lutetium tritelluride in Cmcm, no. 63 was studied in rev-vdW-DF2, where its density equals 7.94 g/cc, its decomposition energy ΔEd (compound minus competing phases) equals 2 meV per atom and its N(EF) equals 0.26 per eV per atom.

VSbO4 in P21/m was studied in r²SCAN+rVV10, where its density equals 4.30 g/cc, its decomposition energy ΔEd (compound minus competing phases) equals 48 meV per atom and its cohesive energy equals 5.28 eV per atom. In experiments on VSbO4 (P42/mnm), the density is 5980 kg/m³.

Within DFT-PBEsol, MgRh2TiO6 in R3 is found to have a direction-averaged CLTE (PBEsol, full QHA, T = 300 K) of 5.7 ppm/K and a degree of cancellation of the positive part of the thermal expansion by negative-γ phonon modes at room temperature with the PBEsol functional of 3 %.

Ag4Zn in I4/m, no. 87 was studied in PBEsol, Reuss's bound at 300 K, where its BR (300 K, PBEsol) equals 107.1 GPa.

CrSiS3 in R-3, no. 148 (temperature: 300) was studied in Boltzmann equation in r²SCAN+rVV10 (remark: without scattering by spins), where its mean phonon thermal conductivity κph at room temperature calculated using r2SCAN with van der Waals corrections equals 32.5 W/mK, its lattice thermal conductivity along the least conductive direction at room temperature (BTE, r2SCAN) equals 2.96 W/mK and its lattice thermal conductivity anisotropy ratio κ_max/κ_min at room temperature (BTE, r2SCAN) equals 15.97.

Ba2CdNbO6 in Fm-3m was studied in G₀W₀@r²SCAN, where its reduction in band dispersion at EF by G₀W₀ corrections to r²SCAN equals 0.00 %, its G0W0 occupied bandwidth (r2SCAN starting point) equals 5.32 eV and its Z(EF) from r2SCAN-based G0W0 equals 0.53.

Within Boltzmann equation in r²SCAN, RhBO3 in R-3c, no. 167 (temperature: 300) is found to have a lattice thermal conductivity (κxx + κyy + κzz)/3 at room temperature (r2SCAN, BTE) of 63.17 W/mK, a lattice thermal conductivity along the least conductive direction at room temperature (BTE, r2SCAN) of 58.20 W/mK, a lattice thermal conductivity anisotropy ratio κ_max/κ_min at room temperature (BTE, r2SCAN) of 1.13, a mean ratio of phonon line width to phonon frequency at room temperature (DFT-BTE, r2SCAN) of 0.60 % and a relative coherence contribution to the lattice thermal conductivity at room temperature (BTE, r2SCAN) of 1.00 %.

Within r²SCAN+rVV10, YAg3Se3 in P-1, no. 2 is found to have a density of 6.52 g/cc and a cohesive energy of 3.95 eV per atom.

Within strained cells' stresses (r²SCAN), AgCuAl2Te4 in I-42m, no. 121 (temperature: 600, bands: hse06, carriers: electrons, doping: 19) is found to have a longitudinal elastic modulus (AMSET input) of 81 GPa.

grumiplucite (Bi2HgS4) in C2/m, no. 12 was studied in r²SCAN+D4, where its density equals 6.93 g/cc and its decomposition energy ΔEd (compound minus competing phases) equals -13 meV per atom. In the lab, it shows a density of 7 g/cm³ (grumiplucite, calculated from X-ray cell).

Within r²SCAN+DMFT at 600 K, paramagnetic, with an assumed rate for phonons, LiNi7O8 in Fm-3m, no. 225 is found to have a DMFT-calculated specific electrical resistance at 600 K of 380 uOhm cm.

Within DFT (r2SCAN), Se8S in P1, no. 1 is found to have a modulus of rigidity of 7 GPa and a Young modulus of 18 GPa.

Within hybrid DFT (HSE06), PbSnIr2O6 in P63/m, no. 176 is found to have a computed E_gap of 2.58 eV.

Within Boltzmann equation in r²SCAN+rVV10, TlIn3Te3 in Pnnm, no. 58 (temperature: 300) is found to have a mean phonon thermal conductivity κph at room temperature calculated using r2SCAN with van der Waals corrections of 0.68 W/mK, a lattice thermal conductivity along the least conductive direction at room temperature (BTE, r2SCAN) of 0.47 W/mK, a lattice thermal conductivity anisotropy ratio κ_max/κ_min at room temperature (BTE, r2SCAN) of 1.94, a mean ratio of phonon line width to phonon frequency at room temperature (DFT-BTE, r2SCAN) of 2.93 % and a relative coherence contribution to the lattice thermal conductivity at room temperature (BTE, r2SCAN) of 13.52 %.

CaLa2Th(BO3)4 in P-1 was studied in DFT (r2SCAN), where its compression modulus equals 105 GPa.

Within Boltzmann equation in r²SCAN, Cu9Be4AuSi4B2S20 in I-4, no. 82 (temperature: 300) is found to have an average frequency-normalised phonon broadening at room temperature at the r2SCAN level of 3.1 % and a relative coherence contribution to the lattice thermal conductivity at room temperature (BTE, r2SCAN) of 33.10 %.

CuTaW2Te6 in Cmc21, no. 36 was studied in DFT (r2SCAN), where its average volume per atom equals 24.9 A^3/atom.

A (001)-oriented surface of Co7ZnB4 in Amm2, no. 38 was studied in DFT (r2SCAN), where its surface formation energy equals 2.47 J/m2.

Within DFT (r2SCAN), KSr3Ti2Ta2O12 in P-4m2, no. 115 is found to have a compression modulus of 191 GPa.

BaBi2 in I4/mmm was studied in r²SCAN+rVV10, where its net magnetic moment μ equals 0.00 Bohr magnetons per atom.

Within r²SCAN+rVV10, the (101) surface of SnONH in Pnma is found to have a surface formation energy of 1.39 J/m2.

A (100)-oriented surface of NiPtP4 in P21/c, no. 14 (non-spin-polarized) was studied in DFT (r2SCAN), where its surface formation energy equals 1.37 J/m2.

silica in P6122, no. 178 was studied in DFT (r2SCAN), where its compression modulus equals 119 GPa. Measurements on SiO2 (amorphous, fused quartz) find a bulk modulus of 36.4 GPa (ultrasonic).

KFeS2 in C2/c was studied in DFT (r2SCAN), where its average volume per atom equals 25.0 A^3/atom. Experimentally, it has a volume of 24.80 Å³/atom (diffraction).